CuRb3O3 (P-1, no. 2) by r²SCAN -> average Bader charge of Rb 0.81 e, average Bader charge of Cu 1.13 e, average Bader charge of O -1.19 e
RhFeCr2N (Pmm2, no. 25) by r²SCAN -> largest spin magnetic moment in an atom-centered sphere 2.82 μ_B
C15 Rh2Sr by r²SCAN -> bulk modulus B 118 GPa
Ir4PtGa5 (P4/mmm), 193Ir Mössbauer spectrum by r²SCAN -> site-averaged isomer shift δ_IS (rel. to Ir metal) -0.97 mm/s
NaMg4As3O12 (I-42d, no. 122) by r²SCAN -> volume per atom 11 Å3/atom; vs experiment: volume 11.18 Å³/atom (293 K, diffraction)
IrY2Si2 (P4/mbm, no. 127) by r²SCAN -> number of electrons in occupied 4d states per Y atom 2.2, occupied Y 4d band center relative to the Fermi level -2.33 eV, number of electrons in occupied 5d states per Ir atom 8.0, occupied Ir 5d band center relative to the Fermi level -2.67 eV, number of electrons in occupied 3p states per Si atom 2.9, occupied Si 3p band center relative to the Fermi level -3.05 eV
Y3Mg2Au3Zn (Amm2) by r²SCAN -> density of states at the Fermi level 0.68 per eV per atom
Ga5CoSc (P4/mmm, no. 123) by r²SCAN -> CIELAB lightness L* 78, color coordinate a* -1, b* (CIELAB color) -5, chroma C* 5
La4GaBiN (Cmcm) by r2SCAN+rVV10 -> Im ε_inter at ħω = 0.5 eV 32, Im ε_inter at ħω = 0.75 eV 24, Im ε_inter at ħω = 1 eV 24, Im ε_inter at ħω = 1.25 eV 19, Im ε_inter at ħω = 1.5 eV 17, Im ε_inter at ħω = 2 eV 12
ReFe3Sr4O12 (Im-3m, no. 229) by r2SCAN+U -> minimum rhenium–oxygen bond distance d_min 1.86 Å, minimum iron–oxygen bond distance d_min 1.97 Å, minimum strontium–oxygen bond distance d_min 2.79 Å
FrGaO2 (Ima2) by r²SCAN -> volume per atom 19 Å3/atom
RhLa3Ca (Pm-3m, no. 221) by r²SCAN -> ΔH_f -0.3 eV atom⁻¹